| compound | space group | system | theory | remark | mean atomic volume [A^3/atom] | lab value |
|---|---|---|---|---|---|---|
| HfZr2TiSe8 | P2/m | - | rev-vdW-DF2 | - | 24.1 | - |
| rhombohedral LaGaO3 | R-3c | +0.75% uniaxial strain along [0001] | DFT (PBE) | - | 12.2 | unstrained LaGaO3 (R-3c): volume = 11.91 Å³/atom (diffraction) |
| cubic intermetallic RuTiAl2 | Fm-3m | - | MACE-MPA-0 (machine-learned potential) | - | 14.7 | - |
| orthorhombic Sn2NF4Br | Pmmm | - | DFT-LDA | - | 20.6 | - |
| monoclinic indium sulfide In2S3 | Cc | - | DFT (PBEsol) | - | 25.5 | In2S3 (R-3c): volume = 21.83 Å³/atom (diffraction) |
| TiO | P63/mmc | - | PET-MAD-S 1.6 (machine-learned potential) | - | 9.5 | TiO (Fm-3m): volume = 9.11 Å³/atom (diffraction) |
| Co11GeSi4 | Pm-3m | - | DFT (PBE) | - | 11.0 | - |
| monoclinic intermetallic Pt3Cd3Sn2 | Pm | - | MACE-MPA-0 (machine-learned potential) | doubtful: it relaxed to a cell whose proportions differ from the given one's by over 8% | 20.5 | - |
| MgZn3S4 | Pmm2 | +3% biaxial strain in the (001) plane | DFT (PBE) | - | 21.3 | - |
| orthorhombic ordered Sr0.5Ca0.5TaO3 | Imm2 | -3.6% (001) biaxial strain | r2SCAN meta-GGA | - | 12.2 | - |
| rhombohedral GeSi2C2 | R3m | at a pressure of 1.5 GPa | rev-vdW-DF2 | - | 12.7 | - |
| SnPtSe4 | P2/m | +1% biaxial strain in the (100) plane | r2SCAN+D3(BJ) | - | 23.8 | - |
| orthorhombic CuInPCl | I212121 | +1% (001) biaxial strain | MACE-MPA-0 (machine-learned potential) | doubtful: it relaxed to a cell whose proportions differ from the given one's by over 8% | 27.1 | - |
| rhombohedral HfNCl | R-3m | +0.8% (0001) biaxial strain | PBE+D3(BJ) | - | 17.2 | - |
| rhombohedral zinc indium aluminum oxide Zn3InAlO6 | R3m | -2% (0001) biaxial strain | PET-OMat-S (machine-learned potential) | - | 11.6 | - |
| trigonal ordered Hg0.5Zn0.5S | P3m1 | - | DFT (PBEsol) | - | 22.2 | - |